Simulation summary

1. orthorhombic LaTaO4, biaxially strained by -1.5% in the (001) plane: DFT (PBE) lattice constant a 3.912 Å, unit cell dimension b 14.77 Å, unit cell dimension c 5.749 Å, crystallographic density D_x 7.675 g/cm3, average nearest-neighbor distance 2.030 Å, minimum first-shell distance around O 1.910 Å; vs measured: LaTaO4 (Cmc21): a = 3.935, b = 14.757, c = 5.633 Å (diffraction, on the paper's own axes)
2. RuNbN2 [P3m1]: DFT (LDA) ΔH_f -0.75 eV/atom
3. beta-Pt2Si, biaxially strained by -4.5% in the (0001) plane: rev-vdW-DF2 near-Fermi-level density of states (DOS, window half-width ≈ 0.2 eV) 0.218 states/eV per atom
4. rhombohedral ordered Cd0.5Zn0.5Te [R3m, #160]: PW91 calculated bandgap 0.77 eV
5. monoclinic F2 O1 Sn2 [C2/m, #12], uniaxially strained by -2.25% along [001]: HSE06@PBE calculated bandgap 3.19 eV
6. tetragonal La2 O6 V1 Zn1 [P4/mmm, #123]: DFT (PBEsol) near-Fermi-level density of states (DOS, window half-width ≈ 0.2 eV) 0.304 states/eV per atom, spin polarization near the Fermi level 75.64 %, highest spin moment of any atom 0.729 μ_B
7. tetragonal Pb1 Pd1 Ru1 Zn1 [P4mm, #99], (001)-plane biaxial strain: +1.6%, cell clamped out of plane: DFT (PBE) near-Fermi-level density of states (DOS, window half-width ≈ 0.2 eV) 0.446 states/eV per atom, average v_F 4.582 10⁵ m/s, E_strained − E_unstrained 7.271 meV/atom, mean biaxial stress (tension positive) 3.917 GPa
8. SnPbGe3SiN8 [Pm]: DFT (PBE) electron effective mass m* 0.22 mₑ
9. tetragonal As5 B2 Ga2 In1 [I-4m2, #119]: PET-MAD-S 1.6 (machine-learned potential) atomic volume 19.8 Å^3/atom
10. monoclinic C1 Ni2 S2 Te1 [P2_1, #4], biaxially strained by -0.5% in the (001) plane: PET-OMat-S (machine-learned potential) atomic volume 15.6 Å^3/atom
11. orthorhombic Ge2 O8 Si1 Zr1 [Cmmm, #65]: DFT (PBEsol) (remark: without LO-TO splitting) top zone-centre optical mode 841 cm^-1
12. tetragonal Mn5 Ni4 O16 Zn3 [P-4m2, #115]: DFT (r2SCAN) highest spin moment of any atom 4.320 μ_B
13. monoclinic ordered Ga1.5In1.5N2As [Cm, #8]: PET-OMat-S (machine-learned potential) (remark: without LO-TO splitting) top zone-centre optical mode 552 cm^-1
14. trigonal Au4 Cu5 Sn3 [P3m1, #156]: DFT (r2SCAN) near-Fermi-level density of states (DOS, window half-width ≈ 0.4 eV) 0.239 states/eV per atom
15. orthorhombic ordered In0.25Al0.75P0.5As0.5 [Pmm2, #25], (010)-plane biaxial strain: +3%, cell clamped out of plane: mBJ directionally averaged hole effective mass (harmonic mean) 0.314 mₑ
16. rhombohedral Ag4 As1 F1 [R-3m, #166]: PBE+D3 near-Fermi-level density of states (DOS, window half-width ≈ 0.2 eV) 0.180 states/eV per atom